Simulation summary

When wurtzite-stannite CdCu2GeS4 in No. 31 is calculated with vdW-DF-cx, the theoretical least direct gap is 0.45 eV. As measured, it has a band gap of 2.0 eV (wurtz-stannite, 300 K, average or recommended value). When ClOV in No. 59 is calculated with revPBE+D3, the spin moment of V is 1.45 μB. In the lab, ClOV (Pmmn) shows an ordered moment of 1.48 μB (orthorhombic, for V, 4 K). When NdPt2 in Fd-3m is calculated with r²SCAN+D3, the volume is 19.2 Å³ per atom. As measured, it has a volume of 18.98 Å³/atom (diffraction). When calcite CCaO3 is calculated with PBE, the static permittivity is 8.6. Experiment gives it a static permittivity of 8 (calcite, 300 K). We ran PBEsol on NiO4S in No. 63 and found that its lattice constant a is 5.146 Å, its lattice constant b is 7.837 Å and its lattice constant c is 6.254 Å. Experiment gives NiO4S (Cmcm) a = 5.155, b = 7.842, c = 6.338 Å (diffraction, on the paper's own axes). When orthorhombic CoHoO3 is calculated with r²SCAN+D3, the lattice constant a is 5.399 Å, the lattice constant b is 7.302 Å and the lattice constant c is 5.074 Å. Experimentally, CoHoO3 (Pnma) has a = 5.416, b = 7.375, c = 5.144 Å (diffraction, on the paper's own axes). When Ba2O6TaYb in No. 225 is calculated with r²SCANh, the net moment is 0.10 μB per atom. When CaB3O3(OH)5·4H2O in P21/c is calculated with PBEsol, the energy of formation is -1.65 eV per atom. We ran PET-OMAD, Reuss's bound at 300 K, on a structure that the potential relaxed and DFT didn't on wurtzite InN in No. 186 and found that its bulk modulus is 129 GPa. In experiments on it, the bulk modulus is 144 GPa (wurtzite, X-ray diffraction). When alpha-Zr is calculated with revPBE+D3, the longitudinal speed of sound is 4.63 km/s, the transverse speed of sound is 2.27 km/s and the Debye temperature is 269 K. In the lab, it shows a longitudinal speed of sound of 4650 m/s (hexagonal, 298 K), a transverse speed of sound of 2.403 km/s (polycrystal, 298 K, ultrasonic) and a Debye temperature of 291 K (α (hcp)). When PRe2 in No. 62 is calculated with r²SCANh, the elastic constant C33 is 549 GPa, the elastic constant C44 is 236 GPa and the elastic constant C66 is 202 GPa. We ran MS2 on I2Mo in No. 64 and found that its spin moment of Mo is 0.00 μB. We ran PBEsol on delta-Ni2Si and found that its lattice constant a is 4.915 Å, its lattice constant b is 3.700 Å and its lattice constant c is 7.005 Å. Experiment gives it a = 4.992 Å (orthorhombic Pnma, Pnma setting, diffraction, on the paper's own axes). We ran PBE, Reuss's bound, as under hydrostatic pressure on α-AlBO4Pb and found that its bulk modulus is 61 GPa. When hcp Ho in P63/mmc is calculated with optB86b-vdW, the elastic constant C33 is 91.5 GPa, the elastic constant C44 is 27.2 GPa and the elastic constant C66 is 27.2 GPa. Measurements on it find a C33 of 81.1 GPa (hcp, 300 K) and a C44 of 25.9 GPa (295 K, measured values compiled by Hearmon). We ran MS2 on rock-salt CaTe and found that its isotropic shear modulus is 25.7 GPa, its isotropic Young's modulus is 63.3 GPa, its isotropic Poisson's ratio is 0.231, its elastic constant C11 is 90.3 GPa, its elastic constant C12 is 13.7 GPa and its elastic constant C13 is 13.7 GPa. We ran revPBE+D3 on Na in No. 229 and found that its elastic constant C33 is 10.2 GPa, its elastic constant C44 is 7.3 GPa and its elastic constant C66 is 7.3 GPa. As measured, it has a C44 of 4.26 GPa (bcc, single crystal). When IrSe2 in No. 62 is calculated with PBE, the energy of formation is -0.33 eV per atom. When EuO4P in No. 14 is calculated with rev-vdW-DF2, the lattice constant a is 6.400 Å, the lattice constant b is 6.937 Å, the lattice constant c is 8.090 Å and the cell angle β is 126.33 degrees. Experiment gives it b = 6.864 Å (powder X-ray diffraction, on the paper's own axes). When B2 HfRu in Pm-3m is calculated with r²SCAN+rVV10, the lattice constant a is 3.220 Å. Measurements on it find a = 3.225 Å (diffraction). We ran r²SCAN on LBO (B3LiO5) and found that its energy of formation is -2.58 eV per atom. Experimentally, B3LiO5 (Pna21) has a formation enthalpy of -2335.9 kJ/mol (orthorhombic, 298 K). We ran MS2 on beta-Ga2O3 in No. 12 and found that its elastic constant C33 is 337 GPa, its elastic constant C44 is 49.6 GPa and its elastic constant C66 is 91.9 GPa. When B2 AlSc is calculated with LAK, the lattice constant a is 3.382 Å. In experiments on it, a = 3.45 Å (CsCl type, 298 K). We ran optB86b-vdW on Mn3S12Sb4Sm2 in No. 12 (remark: 4f moments left out) and found that its spin moment of Mn is 4.01 μB. When K3CdB5O10 in P21/c is calculated with revTPSS (remark: it relaxed far from the starting structure), the energy of formation is -2.23 eV per atom. We ran vdW-DF2 on SrMn2As2 in P-3m1 and found that its spin moment of Mn is 3.70 μB. Experiment gives SrMn2As2 (P-3m1) an ordered moment of 3.6 μB (trigonal CaAl2Si2-type, for Mn, neutron diffraction). When Laves phase CsBi2 in Fd-3m is calculated with LDA, the volume is 35.9 Å³ per atom. We ran HSE06 on Ga5O12Y3 in No. 230 and found that its electronic permittivity is 3.65. Experimentally, it has an electronic permittivity of 3.72 (garnet). We ran PBEsol, at 300 K with vibrations, on the crystal relaxed again in that on diopside (CaMgO6Si2) and found that its volume is 11.2 Å³ per atom. Experimentally, CaMgO6Si2 (C2/c) has a volume of 10.96 Å³/atom (297 K, diffraction). We ran revPBE on alpha-O3Ti2 and found that its net moment is 0.00 μB per atom. When BBi3O9Te in No. 173 (structure relaxed at the r²SCAN level) is calculated with r²SCAN0, the theoretical band gap is 5.04 eV. We ran B3LYP on Fe2GeO4 in No. 227 and found that its lattice constant a is 8.494 Å. Measurements on it find a = 8.413 Å (single crystal, single-crystal structure determination).